DFT results

compound  symmetry  measured  theory  E_f [eV/atom]
Fe2BP3O12  P63/m  -  vdW-DF2  -2.08
rhombohedral thallium(I) oxide  R-3m, no. 166  formation enthalpy = -178.7 kJ/mol (298 K)  r2SCAN, corrected for spin-orbit coupling  -0.59
hexagonal AlC3Nb4  P6_3/mmc, no. 194  -  r2SCAN+D3  -0.66
CsCl-type cesium iodide  -  formation enthalpy = -346.6 kJ/mol (298 K)  r2SCANh  -1.81
C15 Fe2Lu  Fd-3m, no. 227  -  optB88-vdW  -0.20
orthorhombic Cs2MgSe8Sn3  P2_12_12_1, no. 19  -  HSEsol  -0.85
tetragonal Ge2Na2Se6Zn  I4/mcm, no. 140  -  r2SCAN+D3  -0.73
C54 TiSi2  Fddd  formation enthalpy = -171 kJ/mol, or -0.591 eV/atom (solute-solvent drop calorimetry)  vdW-DF2  -0.15
rutile-type magnesium hydride  -  formation enthalpy = -75.3 kJ/mol (rutile)  SCAN  -0.28
orthorhombic GeIr  Pnma, no. 62  formation enthalpy = -66.21 kJ/mol, or -0.3431 eV/atom (direct synthesis calorimetry)  vdW-DF3-opt2  -0.28
1:2 ordered perovskite barium magnesium niobate  -  -  HSEsol  -3.13
211 MAX phase vanadium aluminum carbide  -  formation enthalpy = -0.488 eV per atom (give or take 0.037, at 298 K, from a reaction's equilibrium temperature)  vdW-DF-cx  -0.57